Calculated properties

## (01-12)-oriented 3R-CuRhO2 surface
r²SCAN+rVV10 results
surface energy σ: 1.39 J m⁻²

## (0001)-oriented CdPt3O7 surface (R-3)
DFT (r2SCAN) results
ionization energy: 6.50 eV

## MgZn2N2 (Ibca)
DFT (r2SCAN) results
K0: 140 GPa

## tetragonal Zr2Fe, no spin
DFT (r2SCAN) results
formation enthalpy: 0.05 eV atom⁻¹

## ZnGaSnAs3 (P21)
r²SCAN+rVV10 results
formation enthalpy: -0.29 eV atom⁻¹

## Bi4Ti3O12 (Pc)
DFT (r2SCAN) results
mean atomic volume: 12.9 Å³/atom
measured: Bi4Ti3O12 (Fmmm): volume = 12.97 Å³/atom (diffraction)

## TiVO4 (Aem2)
DFT (r2SCAN) results
remark: the magnetic order is undecided
maximum local moment m_max: 0.74 μ_B
μ_0M_s: 0.17 T
ferromagnetic stabilization energy relative to the lowest competing magnetic order: 0.0 meV per magnetic atom

## monoclinic silicon monoarsenide
r²SCAN+rVV10 results
G: 23 GPa
Young's modulus of elasticity: 56 GPa